First-principles data

When unstrained Gd2O3 (Ia-3) is measured, the highest zone-centre phonon is 569 cm⁻¹ (powder, Raman). We ran SevenNet-0 (machine-learned potential) on hexagonal Gd2O3 [P-3m1] (-4.5% uniaxial strain along [1-100], other dimensions held) (remark: without LO-TO splitting) and found that its top optical phonon is 483 cm⁻¹.
When gamma′-Fe₄C (+2.4% [110] uniaxial strain) is calculated with LDA, the net moment is 1.56 μB per atom.
We ran optB88-vdW on Ta₄NbC₅ [#166] (+3% isotropic strain within the (0001) plane) and found that its density of states within about 0.2 eV of the Fermi level is 0.368 states/eV per atom.
When AuGa₃ [#38] is calculated with optB86b-vdW (remark: doubtful: it includes the strain energy of another functional's geometry), the energy of formation is -0.05 eV per atom.
We ran PBEsol on PtCoO₂ delafossite and found that its volume is 10.1 Å³ per atom.
We ran PBEsol on WMn₂Sn [#225] (+3.6% isotropic strain within the (001) plane) and found that its mean Fermi velocity is 2.313 10⁵ m/s.
Experiment gives MgCuSn (F-43m) a volume of 20.09 Å³/atom (diffraction). When half-Heusler MgCuSn is calculated with MS2, the volume is 19.4 Å³ per atom.
When Co₂NiAl [#47] is calculated with EAM (force field) (remark: doubtful: it relaxed to a cell whose proportions differ from the given one's by over 8%), the volume is 12.3 Å³ per atom.